Task: estimate the LDA result for Y2C (space group R-3m) (+3% biaxial strain in the (0001) plane).
Answer: volume 22.6 Å³/atom
Measurements on unstrained Y2C (R-3m) find a volume of 22.71 Å³/atom (diffraction).

Task: estimate the r2SCAN result for LaB6 (space group Pm-3m) (at 10 GPa).
Answer: ρ(300 K) 5.6 μΩ·cm
As measured, LaB6 (CaB6-type cubic, Pm-3m) at ambient pressure has a resistivity of 8.9 μΩ cm (300 K, resistivity).

Task: estimate the optB88-vdW result for rock-salt LaTe.
Answer: volume 34.6 Å³/atom
Experimentally, it has a volume of 32.91 Å³/atom (diffraction).

Task: estimate the r2SCAN+rVV10 result for LiAlO₂ (space group #141).
Answer: volume 7.7 Å³/atom
In experiments on LiAlO2 (P41212), the volume is 10.43 Å³/atom (345 K, diffraction).

Q: What does r2SCAN give for zinc-blende HfC (space group #216)?
A: The calculated E_gap is 0.57 eV.

Q: What does PBEsol give for HfRh₃ (space group #221) (remark: without LO-TO splitting)?
A: The highest-frequency Γ mode without LO–TO splitting is 210 cm⁻¹.

Q: What does PBEsol give for CsAu (space group #221) (external pressure of 4.5 GPa)?
A: The modulus of rigidity (Hill average) is 11.24 GPa, the polycrystalline Young's modulus (Hill) is 30.62 GPa, the elastic tensor component C11 is 41.07 GPa, the elastic tensor component C12 is 34.89 GPa and the elastic tensor component C44 is 24.56 GPa.

Q: What does PBEsol give for cubic Laves phase YNi₂ (remark: without LO-TO splitting)?
A: The highest-frequency Γ mode without LO–TO splitting is 264 cm⁻¹.

Q: What does PBEsol give for B2 RuAl (+0.8% (001) biaxial strain) (remark: doubtful)?
A: The E_strained − E_unstrained is 1.725 meV per atom.

Q: What does PET-OMAD-S (machine-learned potential) give for sudburyite (PdSb) (+1% (0001) biaxial strain)?
A: The E_strained − E_unstrained is 1.798 meV per atom and the average in-plane stress (tensile positive) is 1.413 GPa.

Q: What does PBEsol give for AlB2-type NbB2 (space group P6/mmm)?
A: The ρ(300 K) is 8.6 μΩ·cm.
In the lab, it shows a resistivity of 12 μΩ cm (295 K, handbook value).

Task: estimate the PBEsol result for B2 ScAg.
Answer: volume 19.3 Å³/atom
Measurements on it find a volume of 19.86 Å³/atom (diffraction).